Simulation summary

Crystal, Symmetry, System, Method, Remark, Result, experiment
HgI2, -, sheet, DFT (PBE), -, calculated lowest direct bandgap 1.840 eV, -
Cd3Zn3S5Se, Cm, (001) in-plane biaxial strain of +0.5%, DFT (PBEsol), -, cell volume per atom 22.5 A^3/atom, -
PdSeS, P21/c, -, optB86b-vdW, -, calculated band gap Eg 0.00 eV, "PdSeS (alloy, Pbca): band gap 0.65 eV"
WMo3Se3S3Te2, Pm, (001) in-plane biaxial strain of +1.5%, PBE+D3(BJ), -, longest Mo–neighbour distance in the first coordination sphere 2.717 Å; strain perpendicular to the (001) plane -0.605 %, -
SrSc2Si2, P4mm, -, DFT (PBE), -, calculated lowest direct bandgap 0.661 eV, -
CdZnNb2S7, C2, (001) in-plane biaxial strain of -0.75%, PBE0@PBE, -, calculated band gap Eg 2.28 eV, -
Cd2MgZnTe4, P2221, -, PBE+D3, -, E_f -0.46 eV atom⁻¹, -
NaAg4Sn2, R-3m, -, DFT (PBEsol), -, density of states within about 0.2 eV of the Fermi energy 0.387 states/eV per atom, -
SbMnSe3, C2/m, -, hybrid DFT (HSE06), -, net spin moment 0.00 μ_B/atom, -
ferroelectric LiNbO3, R3c, started as Cc, HSE06@PBE, -, calculated band gap Eg 5.45 eV, optical gap 3.83 eV (optical absorption)
Sr2NbWO6, P4/m, P = 4 GPa, DFT (PBEsol), -, calculated band gap Eg 0.00 eV, -
WCrO6, -, sheet, revTPSS, -, calculated band gap Eg 0.97 eV, -
LuReNiAl, F-43m, "ε_biax = +3.6% in the (001) plane, all other strains zero", PET-MAD-S 1.6 (machine-learned potential), -, strain energy 38.94 meV/atom; avg. in-plane stress (+ = tension) 10.58 GPa, -
ordered Hf0.5Ti0.5Ge, Cmmm, uniaxial [010] strain of -1.5%, DFT (PBEsol), -, density of states within about 0.2 eV of the Fermi energy 0.511 states/eV per atom, -
HgTe, P3221, -0.5% biaxial strain in the (0001) plane, hybrid DFT (HSE06), -, calculated lowest direct bandgap 1.272 eV, "unstrained HgTe (zincblende, F-43m): band gap 0.0 eV (298 K, zero-gap, direct)"
HfVSe4, P2/m, -0.75% biaxial strain in the (100) plane, PBE+D3(BJ), -, unit cell dimension a 5.953 Å; lattice parameter b 3.506 Å; c 6.094 Å; theoretical density 7.119 g/cm^3; nearest-neighbor distance averaged over all atoms 2.545 Å; shortest Hf nearest-neighbour distance 2.627 Å, -
cubic perovskite LiBaF3, -, -, DFT (PBEsol), -, static dielectric constant 15.0, static permittivity 11.71 (cubic)
Al2NP, P3m1, -, DFT (PBEsol), -, cell volume per atom 14.9 A^3/atom, -
GaAs, -, -, DFT (r2SCAN), without LO-TO splitting, highest Γ-point phonon frequency 265 cm⁻¹, highest zone-centre phonon 268.2 cm⁻¹ (far-infrared ellipsometry)
elpasolite Cs2LiLaI6, -, -, RPBE, -, E_f -1.73 eV atom⁻¹, -
Zn2NBr, -, "sheet, constrained to the Zn2NCl lattice", LAK, doubtful, CBM depth below vacuum 3.23 eV, -
Fe3PdN, Pm-3m, -, DFT (PBE), -, density of states within about 0.2 eV of the Fermi energy 0.808 states/eV per atom; spin polarization around the Fermi energy -63.07 %; largest local magnetic moment (spin contribution) 2.366 μB, -
Co5Pt2Cu, P3m1, (0001) in-plane biaxial strain of +1%, DFT (PBEsol), doubtful, strain energy 3.632 meV/atom, -
CrZn13, C2/m, -, DFT (PBEsol), -, theoretical density 7.535 g/cm^3; nearest-neighbor distance averaged over all atoms 2.542 Å; unit cell dimension a 10.46 Å; lattice parameter b 7.587 Å; c 5.103 Å; angle β between the conventional lattice vectors a and c 101.0 °, -
Y6InAlN8, P-42m, -, DFT (LDA), -, electron effective mass 0.28 mₑ, -
AlB3N2P2, R3m, at 6 GPa, DFT (PBEsol), -, harmonic mean of the directional hole effective masses 0.410 mₑ, -
ZrO2, Pca21, -, DFT (PBE), doubtful, cell volume per atom 11.6 A^3/atom, volume 11.28 Å³/atom (diffraction)
CaCdF4, P4/mmm, -, DFT (PBE), -, "theoretical density 4.546 g/cm^3; nearest-neighbor distance averaged over all atoms 2.383 Å; unit cell dimension a 3.893 Å; c 5.505 Å; ⟨dNN⟩ (Cd site, 8-fold coordination) 2.386 Å", -
RbLi2Sb, Fm-3m, -, DFT (PBEsol), -, E_f -0.50 eV atom⁻¹, -
Lu2Ge2O5, P-3m1, P = 2 GPa, DFT (PBEsol), -, cell volume per atom 13.7 A^3/atom, -
W2TiSnS8, P-6m2, -, r²SCAN+rVV10, doubtful: it includes the strain energy of another functional's geometry, E_f -0.83 eV atom⁻¹, -
KCa4AsO3, P-6m2, -, HSE06@PBE, -, calculated band gap Eg 1.99 eV, -